Calculated properties

## rock salt lanthanum monotelluride in Fm-3m
SCAN results
electronic DOS in a window of about ±0.2 eV centered on the Fermi energy: 0.663 states/eV per atom
mean Fermi speed: 6.819 10⁵ m/s

## intermetallic KInSn in F-43m
DFT-PBE results
incompressibility: 20 GPa

## gallium aluminum nitride Ga<sub>2</sub>AlN<sub>3</sub> in P3m1, uniaxially strained by +1.5% along [11-20]
DFT (LDA) results
static relative permittivity: 9.4

## α-tungstic oxide in P4/ncc, biaxial ε<sub>∥</sub> = +2.4%, (001) plane
WC results
remark: doubtful
average electron effective mass: 0.23 m0
observed: unstrained WO3 (P21/c): electron mass = 0.9 m_e (298 K, approximate value)

## intermetallic ScOs<sub>2</sub> in P6<sub>3</sub>/mmc
DFT (LDA) results
electronic DOS in a window of about ±0.4 eV centered on the Fermi energy: 0.908 states/eV per atom

## Hf2CN in C2, +2.25% biaxial strain in the (001) plane
SCAN results
electronic DOS in a window of about ±0.4 eV centered on the Fermi energy: 0.222 states/eV per atom
strain energy per atom: 20.67 meV per atom
mean in-plane stress (negative in compression): 12.21 GPa

## Ti2V2Si3Ge in Pm, +1.2% uniaxial strain along [100]
rSCAN results
electronic DOS in a window of about ±0.2 eV centered on the Fermi energy: 0.644 states/eV per atom

## zirconium iron arsenide ZrFeAs in Pnma
DFT-PBE results
heat of formation: -0.78 eV/atom

## barium tin tantalum oxide Ba<sub>3</sub>SnTa<sub>2</sub>O<sub>9</sub> in P6<sub>3</sub>/mmc
DFT-PBEsol results
theoretical min. direct gap: 2.206 eV

## intermetallic TiMo<sub>3</sub>Co<sub>8</sub> in P-4m2, biaxial ε<sub>∥</sub> = +2%, (001) plane
DFT-PBEsol results
electronic DOS in a window of about ±0.4 eV centered on the Fermi energy: 1.611 states/eV per atom
near-E<sub>F</sub> spin polarization: -13.01 %
maximum spin magnetic moment on a single atom: 0.594 μ_B
mean in-plane stress (negative in compression): 7.912 GPa

## TaMo4CN4 in P-6m2
DFT-PBE results
mean atomic volume: 10.4 Å³/atom

## Al<sub>2</sub>Ga<sub>2</sub>LuO<sub>12</sub>Sc<sub>3</sub> in R3, uniaxial strain ∥ [0001]: +2.4%, transverse dimensions constant
DFT-PBE results
remark: without LO-TO splitting
ω<sub>max</sub>(Γ): 669 cm^-1

## intermetallic MnFeNi<sub>6</sub> in Fm-3m, biaxial ε<sub>∥</sub> = -2.25%, (001) plane
MACE-MPA-0 (machine-learned potential) results
strain energy per atom: 11.91 meV per atom
mean in-plane stress (negative in compression): -7.903 GPa

## CdMn3Se4 in P3m1
DFT-r2SCAN results
harmonic mean of the directional hole effective masses: 0.302 m0
maximum spin magnetic moment on a single atom: 4.493 μ_B

## FeS in Cmme, on the lattice of FeSe
DFT (LDA) results
maximum spin magnetic moment on a single atom: 0.933 μ_B
observed: unstrained FeS (hexagonal): ordered moment = 4 μB (for Fe, neutron diffraction)

## Ge<sub>2</sub>O<sub>3</sub>Sn in P4/mmm
DFT-PBEsol results
mean atomic volume: 13.2 Å³/atom

## indium oxide bromide in Pmmn, uniaxially strained by +3% along [010]
MS2 results
theoretical min. direct gap: 2.430 eV

## gallium aluminum nitride GaAl<sub>2</sub>N<sub>3</sub> in Cm, ordered Cm structure with 39% unlike-atom pairs
DFT-PBE results
remark: doubtful: it includes the strain energy of another functional's geometry
relative energy vs. the Cm ordering with 44% heteroatomic pairs: 1.399 meV per atom

## intermetallic FePt<sub>2</sub>Ni<sub>9</sub> in Cmmm, biaxial ε<sub>∥</sub> = +4.5%, (001) plane
SevenNet-0 (machine-learned potential) results
strain energy per atom: 16.93 meV per atom
mean in-plane stress (negative in compression): 4.044 GPa

## indium(III) antimonide-I
PBE+D3(BJ) results
Voigt–Reuss–Hill shear modulus: 19.33 GPa
VRH Young's modulus: 50.17 GPa
stiffness matrix element C11: 58.21 GPa
stiffness matrix element C12: 32.84 GPa
stiffness matrix element C44: 25.65 GPa
ν<sub>H</sub>: 0.297
observed: shear modulus = 22.1 GPa (isotropic average of measured elastic constants), Young's modulus = 61.9 GPa (zincblende, isotropic polycrystal average), C11 = 67.2 GPa (ZnS type, single crystal, adiabatic), C12 = 36.5 GPa (single crystal, 298 K, adiabatic), C44 = 30 GPa (single crystal), Poisson's ratio = 0.298 (isotropic average of measured elastic constants)

## indium gallium aluminum oxide In<sub>2</sub>GaAlO<sub>4</sub> in P-31m
DFT-PBE results
heat of formation: -1.75 eV/atom

## tungsten diphosphide in C2/m
DFT-PBEsol results
electronic DOS in a window of about ±0.2 eV centered on the Fermi energy: 0.273 states/eV per atom

## scandium indium nitride ScInN<sub>2</sub> in C2/m, biaxial ε<sub>∥</sub> = -2.25%, (001) plane
r2SCANh results
theoretical energy band gap: 2.54 eV

## intermetallic NbRuCoAl in P4mm, uniaxially strained by +2% along [001]
DFT-PBEsol results
remark: without LO-TO splitting
ω<sub>max</sub>(Γ): 363 cm^-1

## CeTi2Ge2Sb in P4mm
DFT-PBE results
theoretical energy band gap: 0.00 eV

## IrPt3Si4 in Pm
DFT-PBE results
min. Pt–1NN distance: 2.414 angstrom
largest Pt–ligand distance in the first coordination shell: 2.970 angstrom

## Ge<sub>2</sub>O<sub>6</sub>TaY in Fm-3m, same cell size and shape as ScGe<sub>2</sub>TaO<sub>6</sub>
DFT (LDA) results
mean nearest-neighbour (NN) spacing: 2.089 angstrom
⟨d<sub>NN</sub>⟩ (Y site, 6-fold coordination): 2.051 angstrom

## CN<sub>4</sub>Nb<sub>3</sub>Ti<sub>2</sub> in Immm
PET-OMAD-S (machine-learned potential) results
Voigt–Reuss–Hill shear modulus: 145.8 GPa
VRH Young's modulus: 372.5 GPa
ν<sub>H</sub>: 0.278
polycrystalline P-wave velocity: 8.090 km s⁻¹
transverse sound velocity v<sub>t</sub> of the polycrystalline aggregate: 4.489 km s⁻¹
Debye characteristic temperature from elastic data: 687.4 K

## lithium indate in R-3m
DFT-PBEsol results
remark: doubtful
harmonic mean of the directional hole effective masses: 1.089 m0

## tungsten molybdenum selenide WMoSe<sub>4</sub> in P-6m2, biaxially strained by +2% in the (0001) plane, cell otherwise fixed
GFN1-xTB (tight binding) results
theoretical min. direct gap: 1.098 eV
observed: unstrained WMoSe4 (alloy, P63/mmc): smallest direct gap = 1.56 eV (optical absorption at room temperature)

## ZnCd3O4 in P-43m, -1% biaxial strain in the (111) plane
DFT (LDA) results
theoretical energy band gap: 0.00 eV
observed: unstrained ZnCd3O4 (alloy, Fm-3m): optical gap = 2.8 eV

## HgS<sub>3</sub>SeZn<sub>3</sub> in P3m1
WC results
harmonic mean of the directional hole effective masses: 0.327 m0